Zn5S2SeTe2 (space group Cm); PET-OMAD-S (machine-learned potential); bulk modulus B 60 GPa
AcHO (space group R-3m); MACE-MPA-0 (machine-learned potential); isotropic shear modulus μ (Hill approximation) 26.94 GPa; VRH-averaged elastic modulus E 70.04 GPa; second-order elastic constant C11 113.2 GPa; second-order elastic constant C12 57.60 GPa; second-order elastic constant C13 33.19 GPa; second-order elastic constant C33 73.10 GPa
BeMnO2 (space group I-42d); mBJ (remark: not the ground state; doubtful); directional harmonic mean hole mass ⟨1/m_h*⟩⁻¹ 3.363 m_0
AsAu3BaGe4Sr (space group Pmm2); DFT (r2SCAN); formation energy per atom -0.48 eV per atom
La2Sb2Te3 (space group R-3m); mBEEF (remark: doubtful: it includes the strain energy of another functional's geometry); formation energy per atom -0.28 eV per atom
Nb5Cr (space group Cmmm), -2% biaxial strain in the (001) plane; DFT (PBEsol); mean density of states in a window of roughly ±0.2 eV centred on E_F 1.194 states/eV per atom; strain energy 11.79 meV per atom; mean in-plane stress (negative in compression) -6.064 GPa
ordered Ta0.5Nb0.5Al3 (space group Amm2); PET-OMAD-S (machine-learned potential); formation energy per atom -0.37 eV per atom
W2AuAl (space group I4/mmm); SCAN+rVV10; average volume per atom 15.4 Å3/atom
MnO6PbTe (space group P312); PET-OMat-S (machine-learned potential) (remark: not the ground state; without LO-TO splitting); highest-frequency Γ mode without LO–TO splitting 640 1/cm
CNH6F (space group R3m); DD-RSH-CAM; theoretical band gap 11.77 eV
NbCo2Ag (space group Fm-3m); DFT (r2SCAN); reflectivity at 589 nm 56.12 %; refractive index at 589 nm 3.599; refractive index at 193 nm 1.044
C16H24Cl4CuN2 (space group C2); DFT-LDA (remark: doubtful: it includes the strain energy of another functional's geometry); formation energy per atom -0.34 eV per atom
Sn8Bi2AsP3 (space group Pm); SCAN+rVV10; mean density of states in a window of roughly ±0.4 eV centred on E_F 0.359 states/eV per atom
HfRh4In2Si (space group P4/mmm), +1% biaxial strain in the (001) plane; HSEsol; average volume per atom 15.3 Å3/atom
Co8Cu (space group I4/mmm); DFT (PBEsol); a 7.355 angstrom; cell parameter along the c axis 3.492 angstrom; ρ 9.406 g cm⁻³; mean nearest-neighbour distance 2.420 angstrom
AlAs (aluminum arsenide) (space group Cmcm); SG4; formation energy per atom -0.22 eV per atom [experimental value: AlAs (F-43m): formation enthalpy = -116.3 kJ/mol (298.15 K)]
Fe4Pt5Ni (space group P4/mmm), at 6 GPa; DFT (PBEsol); mean density of states in a window of roughly ±0.2 eV centred on E_F 0.897 states/eV per atom; spin polarization near the Fermi level -19.92 %; maximum site-projected spin moment 2.800 μB
TiFe2Al (space group P4/mmm), -1.5% biaxial strain in the (100) plane; PBEsol+SOC; mean density of states in a window of roughly ±0.2 eV centred on E_F 1.110 states/eV per atom; maximum site-projected spin moment 0.327 μB; maximum absolute local orbital moment 0.023 μB
Cu3AsS4 (space group Pmn21); PET-OMAD-S (machine-learned potential); average volume per atom 17.7 Å3/atom [experimental value: volume = 18.27 Å³/atom (diffraction)]
MnPd (space group P4/mmm), +2% biaxial strain in the (001) plane; PBEsol+SOC (remark: not the ground state); magnetic moment per atom 2.20 μ_B/atom
C4H5BrN2O (space group P-1); rVV10; theoretical minimum vertical band gap 3.644 eV
Ag2LiSe4Ta (space group P-42m); MS-B86bl; conduction-band effective mass 1.17 m_0
Ga2N3P3Sc4 (space group P3m1); HSEsol; theoretical band gap 0.93 eV
Rb2MoF6 (space group P-3m1); DFT (r2SCAN); theoretical band gap 0.49 eV
2H-tantalum diselenide (space group P6_3/mmc); HISS+SOC; theoretical band gap 0.00 eV [experimental value: band gap = 0 eV (a metal, no gap)]
cubic GaMn3 (space group Fm-3m); DFT (PBEsol); average volume per atom 11.7 Å3/atom
Mo4SeTe7 (space group P3m1); rev-vdW-DF2; formation energy per atom -0.30 eV per atom
Hf2S2Se4V (space group P-3m1); HSE06+D3(BJ); magnetic moment per atom 0.11 μ_B/atom
AgAuNiSn (space group P3m1), at 10 GPa; WC; mean density of states in a window of roughly ±0.2 eV centred on E_F 0.386 states/eV per atom
Hf5S3Te (space group Cm); DFT (r2SCAN); mean density of states in a window of roughly ±0.2 eV centred on E_F 0.456 states/eV per atom
GeHf2NbO8 (space group Cmmm); DFT (PBEsol); lowest optical phonon frequency at Γ (imaginary shown as negative) 84.14 1/cm
Fe4Ni3Pt (space group C2); DFT (r2SCAN); magnetic moment per atom 1.75 μ_B/atom